Calculated properties

* Li3GaAl2O6(100) (C2/m), 13.0 Å thin film: revPBE calculated E_g (direct) 2.538 eV
* Sc2CN (P4/mmm): MACE-MPA-0 (machine-learned potential) G_VRH 101.9 GPa, Hill-averaged Young's modulus 253.2 GPa, excess enthalpy over a mechanical mixture of Fm-3m ScN and Fm-3m ScC 61.84 meV per atom, Poisson's ratio (Voigt–Reuss–Hill average) 0.242, polycrystalline P-wave velocity 8.764 km s⁻¹, v_t (polycrystal) 5.113 km s⁻¹
* Ge3Si (Cm), Va_Ge^× center (site 1 of 9), silicon-rich, 36 atoms/cell: DFT (PBE) formation energy E_f 2.39 eV
* MnFe2CoNi2(001) (P2/m), 12.2 Å thin film: DFT (PBE) magnetic moment per atom 2.01 μB per atom
* orthorhombic CsPbBr3 (Pnma), (010) surface, 4.5 Å film: revTPSS (remark: doubtful: it includes the strain energy of another functional's geometry) surface energy σ 0.10 J/m2
* LiAg (R-3m), Cu_Li center, sublattice concentration 1/16: DFT (PBE) ΔE_sub 0.33 eV
* CoCuSi4 (R-3m), Fe_Co center, sublattice concentration 1/4: DFT (PBEsol) average DOS within approximately ±0.4 eV of the Fermi level 0.291 states/eV per atom
* Ni3AgIn8 (P422): DFT (PBE) average volume per atom 20.1 A^3/atom
* Pb4S3Se (R-3m), Va_Se^× center, 32-atom simulation cell, with respect to the elemental phases: PET-OMat-S (machine-learned potential) formation energy E_f 2.29 eV
* TaNbW2Se8 (Pmm2), As substituting for Se (site 3 of 4), 1 in 16: r²SCAN+D3(BJ) lattice parameter a 3.381 Å, b lattice parameter 12.94 Å, c-axis lattice parameter 5.841 Å, average distance from the dopant site to its 3 nearest neighbors 2.554 Å, atomic volume change ΔΩ/Ω_0 -0.124 %
* LiGaS2(10-10) (P-3m1), 15.3 Å thin film: HSE06@PBE calculated band gap 2.27 eV; vs expt.: bulk LiGaS2 (orthorhombic Pna21): band gap = 4.15 eV (single crystal, optical absorption)
* Ba2Hf7O16 (R-3), Va_O^× center (site 1 of 4), supercell size: 25 atoms: DFT (PBEsol) average outward displacement of the defect's nearest neighbors -0.051 Å, largest displacement of a host atom 0.081 Å
* Ba2ZrPbO6 (P4/mmm): DFT (PBEsol) average volume per atom 15.1 A^3/atom
* SiC (Cmc21), In_Si center (site 2 of 2), +2% equibiaxial strain parallel to (11-20), In doping level 25%: DFT (PBE) (remark: doubtful) total magnetic moment per cell 0.163 Bohr magnetons, maximum site-projected spin moment 0.072 Bohr magnetons
* zinc-blende GaP(110), 11.6 Å thin film: DFT (PBEsol) VBM depth below vacuum 5.30 eV; vs expt.: ionisation energy = 6.01 eV ((110) face)
* Au4In7Sb (Amm2): DFT (PBEsol) average DOS within approximately ±0.4 eV of the Fermi level 0.353 states/eV per atom
* Cd4S3Te (P3m1), As_S center (site 2 of 3), sublattice concentration 1/12: DFT (PBEsol) ΔE_sub 1.74 eV
* TiIrSi2 (Pmn21): DFT (PBE) (remark: doubtful: it includes the strain energy of another functional's geometry) formation energy -0.58 eV atom⁻¹
* BaCuSbF (P4/nmm): r2SCAN meta-GGA average DOS within approximately ±0.2 eV of the Fermi level 0.345 states/eV per atom
* HfTi3N4 (R-3m), Va_N^× center (next to 6 Ti), 32-atom simulation cell, with respect to the elemental phases: DFT (PBEsol) formation energy E_f 2.88 eV
* kyanite (Al2SiO5), Va_O^× center (site 5 of 10), supercell size: 32 atoms: vdW-DF calculated largest spacing between adjacent energy levels near the Fermi level 3.611 eV, calculated ε(lowest unoccupied) − ε(highest occupied) 3.611 eV; vs expt.: undoped Al2SiO5 (kyanite, P-1): band gap = 9.4 eV (300 K, normal-incidence specular reflectance)
* damiaoite (PtIn2), (111) face, 11.0 Å thin film: DFT (PBEsol) work function 4.07 eV
* Hf3Zr2N5 (R-3m): r2SCAN meta-GGA lattice parameter a 3.211 Å, c-axis lattice parameter 39.60 Å
* WMoS2Se2 (P-6m2), As substituting for S, 1 in 8: MACE-MPA-0+D3(BJ) (machine-learned potential) ΔE_sub 1.73 eV
* Cd4SSe2Te (Pm), Te_Se^× center (site 2 of 2), -1% biaxial strain in the (001) plane of the ordered structure, 32-atom supercell, referenced to the pure elements: rSCAN (remark: doubtful: it includes the strain energy of another functional's geometry) formation energy E_f 0.63 eV
* SiO2 (P1), Ag substituting for Si (site 4 of 4), 1 in 8: MS2 total magnetic moment per cell 1 Bohr magnetons, maximum site-projected spin moment 0.267 Bohr magnetons
* Ta2O5 (Cmmm), (010) surface, 19.7 Å film: DFT (PBEsol) conduction band minimum below the vacuum level 4.78 eV; vs expt.: Ta2O5 (phase not stated): electron affinity = 3.3 eV
* TaNbO5 (P2/m), neutral Nb vacancy, 28-atom cell: DFT (PBEsol) average outward displacement of the defect's nearest neighbors 0.149 Å, largest displacement of a host atom 0.830 Å
* NaHg, thin film exposing the (001) face, thickness of about 8 Å, with substitution of the outermost Hg by Pb: DFT-LDA average DOS within approximately ±0.2 eV of the Fermi level 0.405 states/eV per atom
* GeSeS (I212121): PW91 conduction-band effective mass 0.52 mₑ
* Pd4Te3SeS4 (P1): PET-OMAD-S+D3(BJ) (machine-learned potential) (remark: doubtful: it relaxed to a cell whose proportions differ from the given one's by over 8%) θ_D^el 225.1 K
* TiAg3 (Pm-3m), (111) surface, 9.4 Å film: DFT-LDA magnetic moment per atom 0.48 μB per atom